With r²SCAN0, we obtain for SrMg3SiN4 in I41/a a mean atomic volume of 12 Å^3/atom. In experiments on it, the volume is 12.40 Å³/atom (293 K, diffraction).
Calculations on ISbSe in Pnma (geometry from r2SCAN plus rVV10 nonlocal correlation) with DD-RSH-CAM with spin-orbit coupling yield a calculated band-gap energy of 1.9 eV. When it is measured, the band gap is 1.7 eV.